Task: estimate the GGA-PBEsol result for CsGeI3 [R3m].
Answer: computed width of the largest electronic gap close to E$_{F}$ 0.657 eV and computed electronic gap between occupied and empty levels 0.657 eV
As measured, CsGeI3 (R3m) has a band gap of 1.63 eV.

Task: estimate the HSE06@PBE result for the point defect Bi$_\text{Ge}$ in alpha-quartz germania [No. 154] (11.1% Bi-doped).
Answer: computed width of the largest electronic gap close to E$_{F}$ 2.198 eV, computed electronic gap between occupied and empty levels 1.096 eV, total spin moment per cell 1 μ_B and max. atomic spin moment m$_{s}$ 0.141 μ_B
When undoped GeO2 (hexagonal, quartz type, P3121) is measured, the band gap is 6.6 eV.

Task: estimate the B3LYP result for Ge substituting for Ga (site 1 of 2) in Ga2InP3 [P3m1] (1 in 8) (remark: doubtful).
Answer: computed width of the largest electronic gap close to E$_{F}$ 0.593 eV, total spin moment per cell 0.000 μ_B and max. atomic spin moment m$_{s}$ 0.000 μ_B

Task: estimate the HSE result for the point defect Pb$_\text{Cr}$ in NaLiCr$_{2}$F$_{8}$ [No. 71] (on 1 of 6 sublattice sites).
Answer: computed width of the largest electronic gap close to E$_{F}$ 3.344 eV, computed electronic gap between occupied and empty levels 0.834 eV, total spin moment per cell 14 μ_B and max. atomic spin moment m$_{s}$ 2.412 μ_B

Task: estimate the HSE06@PBE result for the point defect V$_\text{O}^{×}$ (next to 1 Ge, 1 Si and 1 Sn) in Sn$_{2}$SiGeO$_{8}$ [No. 71] (24-atom simulation cell).
Answer: computed width of the largest electronic gap close to E$_{F}$ 2.820 eV and computed electronic gap between occupied and empty levels 2.820 eV

Q: What does HSE06@PBE give for the point defect Na$_\text{Li}$ in LiNbWO$_{6}$ [No. 146] (on 1 of 4 sublattice sites)?
A: The computed width of the largest electronic gap close to E$_{F}$ is 4.361 eV and the computed electronic gap between occupied and empty levels is 4.361 eV.

Q: What does r2SCAN+D3(BJ)-ATM give for the point defect Br$_\text{Te}$ in InGa$_{3}$TeSe$_{3}$ [No. 156] (-0.75% biaxial strain in the (0001) plane (indexed on the ordered cell), 1 in 4) (remark: doubtful)?
A: The computed width of the largest electronic gap close to E$_{F}$ is 0.761 eV.

Task: estimate the GGA-PBE result for the point defect V$_\text{O}^{×}$ in low cristobalite (silicon dioxide) (24-atom simulation cell).
Answer: computed width of the largest electronic gap close to E$_{F}$ 5.613 eV and computed electronic gap between occupied and empty levels 5.613 eV
Experimentally, undoped SiO2 (phase not stated) has a band gap of 9.0 eV (300 K).

Task: estimate the GGA-PBE result for GaAl$_{2}$As$_{3}$ [No. 119].
Answer: computed width of the largest electronic gap close to E$_{F}$ 1.103 eV and computed electronic gap between occupied and empty levels 1.103 eV

Task: estimate the PBE+D4 result for the point defect V$_\text{S}^{×}$ (site 1 of 6) in MgZn$_{2}$S$_{3}$ [No. 8] (36-atom simulation cell).
Answer: computed width of the largest electronic gap close to E$_{F}$ 1.701 eV and computed electronic gap between occupied and empty levels 1.701 eV

Q: What does GGA-PBE give for WMoS$_{4}$ [No. 164]?
A: The computed width of the largest electronic gap close to E$_{F}$ is 0.770 eV and the computed electronic gap between occupied and empty levels is 0.770 eV.
When WMoS4 (alloy, P63/mmc) is measured, the band gap is 1.4 eV (photoluminescence at ambient conditions).

Task: estimate the PBE+D4 result for the point defect S$_\text{P}$ (next to 1 Al and 3 In) in In$_{2}$AlP$_{2}$As [No. 156] (on 1 of 8 sublattice sites).
Answer: computed width of the largest electronic gap close to E$_{F}$ 0.589 eV and computed electronic gap between occupied and empty levels 0.000 eV